Computed values

According to hybrid DFT (HSE06), LaTlInAsSe4 [P2/m, #10] has a DOS near E_F (about ±0.2 eV) of 0.020 states/eV per atom.
At the DFT (r2SCAN) level, Ag7Co3 [C2/m, #12] shows a DOS near E_F (about ±0.2 eV) of 0.449 states/eV per atom, a near-E_F spin polarization of -44.42 % and a highest spin magnetic moment among all atomic sites of 2.050 μ_B.
According to DFT (r2SCAN), Na2TiN2 [P-3m1] has a DOS near E_F (about ±0.2 eV) of 0.245 states/eV per atom, a G_Hill of 20.65 GPa, a Hill-averaged Young's modulus of 53.78 GPa, an elastic constant C11 of 189.6 GPa, an elastic constant C12 of 49.04 GPa and an elastic constant C13 of 6.40 GPa.
According to hybrid DFT (HSE06), PdNiSb4 [P4/mmm] has a DOS near E_F (about ±0.2 eV) of 0.234 states/eV per atom.
At the r²SCAN+SOC level, Au2CuIn [P4/mmm] shows a DOS near E_F (about ±0.2 eV) of 0.284 states/eV per atom and an average v_F of 11.61 10⁵ m/s.
At the hybrid DFT (HSE06) level, NbMoAl6 [P4/mmm, #123] shows a DOS near E_F (about ±0.2 eV) of 0.317 states/eV per atom, a G_Hill of 95.74 GPa, a Hill-averaged Young's modulus of 235.2 GPa, an elastic constant C11 of 224.7 GPa, an elastic constant C12 of 136.5 GPa and an elastic constant C13 of 72.77 GPa.
At the DFT (r2SCAN) level, Pb2SiGe2 [Cm] (+1% uniaxial strain along [100]) (remark: doubtful: the k-mesh, or the interpolation on it, may be too coarse) shows a DOS near E_F (about ±0.2 eV) of 0.145 states/eV per atom.
According to DFT (PBEsol), FeSi-type chromium monogermanide (pressurized to 6 GPa) has a DOS near E_F (about ±0.2 eV) of 0.997 states/eV per atom, a near-E_F spin polarization of 20.69 % and a highest spin magnetic moment among all atomic sites of 0.607 μ_B.
According to TM, Ba2WTiO6 [Fm-3m, #225] (cell parameters taken from Sr2WTiO6) has a DOS near E_F (about ±0.2 eV) of 0.282 states/eV per atom.
At the DFT (PBEsol) level, Au2AsBi [I-42d, #122] (cell parameters taken from Tl2AsBi) shows a DOS near E_F (about ±0.2 eV) of 0.830 states/eV per atom.
According to DFT (PBEsol), Mn2Fe3Co5 [P4/mmm, #123] (pressurized to 12 GPa) has a DOS near E_F (about ±0.2 eV) of 1.357 states/eV per atom, a near-E_F spin polarization of 25.85 % and a highest spin magnetic moment among all atomic sites of 1.814 μ_B.
At the DFT (PBEsol) level, D03 Mn3Ga (remark: not the ground state) shows a DOS near E_F (about ±0.2 eV) of 1.366 states/eV per atom, an average v_F of 1.535 10⁵ m/s, a near-E_F spin polarization of 29.86 %, a G_Hill of 87.10 GPa, a Hill-averaged Young's modulus of 231.6 GPa and a highest spin magnetic moment among all atomic sites of 1.181 μ_B. Measurements on Mn3Ga (I4/mmm) find an ordered moment of 3 μB (powder, for Mn, neutron diffraction).